Calculated properties

[PBEsol] ScAl5N6 in R3: volume = 11.0 Å³/atom
[PBE+D3(BJ)] TaWMo2Se8 in P3m1, biaxially strained by +2% in the (0001) plane: calculated band gap = 0.00 eV
[r²SCAN] HfGe2SiO8 in Pmmm, same cell size and shape as HfSn2SiO8: mean electron mass = 0.23 m_e
[revPBE] Ta2O5 in Cmmm: lowest optical phonon at the zone centre (negative if imaginary) = -89.10 cm⁻¹, mean electronic relative permittivity = 5.343, long-wavelength refractive index (mean over directions) = 2.312; vs experimental value: Ta2O5 (phase not stated): electronic permittivity 4.84 (from refractive index squared), refractive index 2.24 (single crystal, at 514.5 nm)
[SevenNet-0+D3(BJ) (machine-learned potential)] ZrRuN2 in R-3m, +3% axial strain in the [11-20] direction: lowest optical phonon at the zone centre (negative if imaginary) = -164.3 cm⁻¹
[PBEsol] Sn2Si2CGe3 in Cmm2: calculated band gap = 0.00 eV
[PBE] γ-MoC in P-6m2, at 10 GPa: density = 8.846 g/cm³, mean distance to the nearest neighbour = 2.179 Å, shortest distance from Mo to another atom = 2.179 Å; vs experimental value: MoC (γ, hexagonal, P-6m2) at ambient pressure: density 8.65 g/cm³
[PET-OMat-S (machine-learned potential)] LiMnSeTe in Cm, +1.5% uniaxial strain along [100]: volume = 26.2 Å³/atom
[PBE] CoFe in R-3m: net moment = 2.07 μB/atom; vs experimental value: CoFe (ordered CsCl type, Pm-3m): saturation moment per atom 2.5 μB (298 K, atomically ordered, approximate value)
[PBEsol] HfSi3C4 in R3m: density = 5.556 g/cm³, mean distance to the nearest neighbour = 1.920 Å, lattice constant a = 3.175 Å, lattice constant c = 31.93 Å, mean distance from the Hf site to its 4 nearest neighbours = 2.104 Å
[LDA] ordered W0.25Mo0.75Te2 in Imm2 (remark: doubtful: it includes the strain energy of another functional's geometry): energy of formation = -0.16 eV/atom
[AM05] Zr2Nb3C2N3 in R3m: density of states within about 0.2 eV of the Fermi level = 0.331 states/eV per atom
[PET-MAD-S 1.6 (machine-learned potential)] Al2Cu in P-3m1, +1.5% uniaxial strain along [1-100], other dimensions held: lowest optical phonon at the zone centre (negative if imaginary) = 153.6 cm⁻¹
[PBEsol] SnSi4C3Ge2 in P3m1, 5 GPa: volume = 14.7 Å³/atom
[PBEsol] Zn6CN2Te in Pmn21, biaxially strained by +1.2% in the (100) plane: calculated band gap = 0.70 eV
[PBE] zinc blende GaN in F-43m, 3 GPa: lattice constant a = 4.524 Å, density = 6.008 g/cm³, mean distance to the nearest neighbour = 1.959 Å, shortest distance from Ga to its first shell of neighbours = 1.959 Å, longest distance from Ga to its first shell of neighbours = 1.959 Å, change in volume = -1.685 %; vs experimental value: GaN (zincblende, F-43m) at ambient pressure: density 6.095 g/cm³; GaN (β, F-43m) at ambient pressure: a = 4.52 Å
[PBEsol] SrMg2Al in P4/mmm (remark: without LO-TO splitting): top optical phonon = 223 cm-1
[PBE] double perovskite Ba2CaMoO6: Poisson's ratio (Hill average) = 0.271, longitudinal speed of sound in a polycrystal = 5.865 km/s, transverse speed of sound in a polycrystal = 3.290 km/s, elastic Debye temperature = 440.7 K
[rev-vdW-DF2] Sn3GeSe8 in P2/m: energy of formation = -0.27 eV/atom
[WC] SnGeSe4 in I-4 (remark: doubtful: it relaxed to a cell whose proportions differ from the given one's by over 8%): hole mass (harmonic mean over directions) = 0.326 m_e
[HSE06@PBE] Li2MgSi2O6 in R-3, 6 GPa: calculated band gap = 8.23 eV
[revPBE+D3(BJ)] LiBSe2 in P3m1, -1.5% biaxial strain in the (0001) plane: lowest optical phonon at the zone centre (negative if imaginary) = 56.86 cm⁻¹
[PET-OMat-S (machine-learned potential)] ordered Hf0.5Zr0.5Si4C5 in Cm: lowest optical phonon at the zone centre (negative if imaginary) = 125.4 cm⁻¹
[MACE-MPA-0 (machine-learned potential)] TiO2 in Pnma, biaxially strained by -3% in the (001) plane: volume = 17.0 Å³/atom; vs experimental value: unstrained TiO2 (P42/mnm): volume 10.39 Å³/atom (300 K, diffraction)
[PBE] ordered NiGe0.5Si0.5 in P21/m, +2% axial strain in the [010] direction: density of states within about 0.2 eV of the Fermi level = 0.300 states/eV per atom, energy relative to the unstrained cell = 1.676 meV/atom, uniaxial stress, positive in tension = 1.832 GPa
[MACE-MPA-0 (machine-learned potential)] TlInZr2O6 in Amm2: volume = 21.1 Å³/atom
[PBE] Co4Cu3Al7 in P3m1: density of states within about 0.4 eV of the Fermi level = 0.633 states/eV per atom, spin polarisation near the Fermi level = -30.77 %, largest spin moment on one atom = 1.182 μB
[rigid-ion Morse (force field)] ordered BaTi0.5Zr0.5O3 in P4/mmm, +2% axial strain in the [100] direction: energy relative to the unstrained cell = 4.305 meV/atom, uniaxial stress, positive in tension = 4.971 GPa
[r²SCAN] Pt3Pd2Ni3Si4 in Pm (remark: doubtful: it includes the strain energy of another functional's geometry): energy of formation = -0.59 eV/atom
[PBE] Ir5Sn7 in I4mm, +3% strain along [001], no Poisson relaxation: calculated band gap = 0.00 eV
[PBE] LaYSc2O6 in P4/mmm: calculated band gap = 2.54 eV
[mBJ] LiZnPSe4 in I-4: mean electron mass = 1.10 m_e